Calculated properties

compound	symmetry	case	functional	remark	result	experiment
GaCoO₃	Pm3̄m, No. 221	-	GGA-PBEsol	-	density of states within about 0.2 eV of the Fermi energy 0.714 states/eV per atom; DOS spin polarization near EF -63.11 %	-
rutile TiO2	P42/mnm	+2% uniaxial strain along [100]	HSEsol	-	computed band-gap energy 3.32 eV	unstrained TiO2 (rutile, P42/mnm): band gap = 3.0 eV (bulk)
GaAl2N3	P3m1	-	LDA	-	computed Eg^dir 3.029 eV	GaAl2N3 (alloy, P63mc): band gap = 4.87 eV (film, optical transmittance and reflectance)
C40 CrSi2	P6222	at 4.5 GPa	GW (G0W0 from PBE)	-	computed Eg^dir 0.727 eV	CrSi2 (P6222) at ambient pressure: smallest direct gap = 0.67 eV (optical absorption)
Zn₂SSe	R3m, No. 160	-	GGA-PBE	-	computed band-gap energy 1.53 eV	-
Pb₂ZrSnO₆	P4mm, No. 99	-	SevenNet-l3i5 (machine-learned potential)	-	volume per atom 14.7 Å³ per atom	-
CdCu₂	I4/mmm, No. 139	-	GGA-PBEsol	-	density of states within about 0.2 eV of the Fermi energy 0.287 states/eV per atom; average vF 11.07 10⁵ m/s	-
CoIn₂F₈	P2₁/c, No. 14	-	PBE+U	-	maximum local spin moment 2.800 Bohr magnetons	-
tetragonal perovskite SZO	-	-1.6% uniaxial strain along [001]	MACE-MPA-0 (machine-learned potential)	-	E_strained − E_unstrained 3.441 meV/atom; uniaxial normal stress (compression negative) -4.866 GPa	-
MgAg₂	C2/c, No. 15	-	GGA-PBE	-	density of states within about 0.2 eV of the Fermi energy 0.271 states/eV per atom; total-energy difference E − E_C2/m -49.98 meV/atom	-
NaSbSeTe	R3m, No. 160	-	GGA-PBEsol	-	me* 0.15 m_0	-
Hf₃ZrSe₈	-	2D form, +3% uniaxial strain along a shortest lattice vector	PET-MAD-S 1.6 (machine-learned potential)	-	E_strained − E_unstrained 6.799 meV/atom; uniaxial stress (tension positive) 1.752 N/m	-
PbZnSeTe	R3m	-	GGA-PBEsol	-	ρ_calc 7.838 g/cc; average nearest-neighbor distance 2.839 Å; unit cell dimension a 4.131 Å; c-axis lattice parameter 20.61 Å; average distance from the Pb site to its 6 nearest neighbors 3.112 Å	-
CeC₃O₆H₃	R3m, No. 160	-2% biaxial strain in the (0001) plane	GGA-PBEsol	-	unit cell dimension a 10.44 Å; c-axis lattice parameter 4.124 Å; ρ_calc 3.523 g/cc; average nearest-neighbor distance 1.284 Å; minimum first-shell distance around C 1.112 Å; maximum distance from C to its first-shell neighbors 1.112 Å	unstrained CeC3O6H3 (R3m): a = 10.706, c = 4.12 Å (296 K, diffraction)
TiIr₂NbO₈	Cmmm, No. 65	-	GGA-PBE	-	ΔEf -1.81 eV per atom	-
HfTiGe2	Cmmm	-1.5% uniaxial strain along [010]	vdW-DF-C09	-	volume per atom 17.1 Å³ per atom	-
YScAlN3	P3m1	-	GW (G0W0 from PBE)	-	computed Eg^dir 2.242 eV	-
SnSi₃O₈	C2/m, No. 12	+0.5% biaxial strain in the (100) plane	SevenNet-0 (machine-learned potential)	-	volume per atom 9.1 Å³ per atom	-
L12 TiRh₃	-	-	PET-OMAD-S (machine-learned potential)	-	volume per atom 13.7 Å³ per atom	volume = 13.96 Å³/atom (diffraction)
MgSnS2	-	sheet, +4% uniaxial strain along a shortest lattice vector, other dimensions held	GLLB-SC	-	me* 0.33 m_0	-
AgBiCl₄	-	2D form, +2% uniaxial strain along a shortest lattice vector	LDA	doubtful	reciprocal of the direction-averaged inverse hole effective mass 1.276 m_0	-
Bi₈Se₉	R3̄m, No. 166	-	r²SCAN+D3(BJ)	-	ΔEf -0.38 eV per atom	formation enthalpy = -0.305 eV/atom (powder, 298 K, EMF of concentration cells)
NbTa	Cmmm, No. 65	-	GGA-PBE	-	transverse sound velocity vt of the polycrystalline aggregate 1.990 km/s; Debye temperature (elastic) 254.0 K	NbTa (alloy, Im-3m): Debye temperature = 260 K (calorimetric, low-temperature specific heat)
MgZnSc₄O₈	F4̄3m, No. 216	-	MACE-MPA-0+D3(BJ) (machine-learned potential)	-	isotropic aggregate VP 8.066 km/s; transverse sound velocity vt of the polycrystalline aggregate 4.286 km/s; Debye temperature (elastic) 622.9 K	-
antimony(III) telluride (Sb₂Te₃)	-	2D form, +1.5% biaxial strain in its plane	GGA-PBEsol	-	lowest optical phonon frequency at Γ (imaginary shown as negative) 47.71 cm^-1	-
Ag₃Cu₃Sn₂	Amm2, No. 38	-1.6% biaxial strain in the (001) plane	GGA-PBEsol	-	unit cell dimension a 4.385 Å; length of lattice vector b 5.698 Å; c-axis lattice parameter 10.27 Å; ρ_calc 9.730 g/cc; average nearest-neighbor distance 2.705 Å; minimum first-shell distance around Ag 2.728 Å	-
anatase-type zirconium dioxide	-	+1% biaxial strain in the (001) plane	B3LYP	-	computed Eg^dir 6.009 eV	unstrained ZrO2 (monoclinic, P21/c): smallest direct gap = 5.3 eV (electron energy loss spectroscopy)
ZnCdTe₂	P4̄m2, No. 115	-	PBEsol+D3(BJ)+U	without LO-TO splitting	ω_max(Γ) 185 cm^-1	-
L21 Ru₂FeSn	-	+1.2% biaxial strain in the (001) plane	LDA	-	density of states within about 0.2 eV of the Fermi energy 0.843 states/eV per atom; average vF 2.958 10⁵ m/s; DOS spin polarization near EF 39.12 %; maximum local spin moment 2.963 Bohr magnetons	unstrained Ru2FeSn (Fm-3m): ordered moment = 3.16 μB (for Fe, 15 K, neutron powder diffraction)
Pd₄B₃	C2/c, No. 15	-	SevenNet-0 (machine-learned potential)	-	volume per atom 11.5 Å³ per atom	-
Ga₂AlAs₃	Imm2, No. 44	-	LDA	-	computed band-gap energy 0.93 eV	-
MgLiBi	F4̄3m, No. 216	-	GGA-PBEsol	-	isotropic Poisson ratio (VRH) 0.302; isotropic aggregate VP 3.169 km/s; transverse sound velocity vt of the polycrystalline aggregate 1.688 km/s; Debye temperature (elastic) 198.5 K	-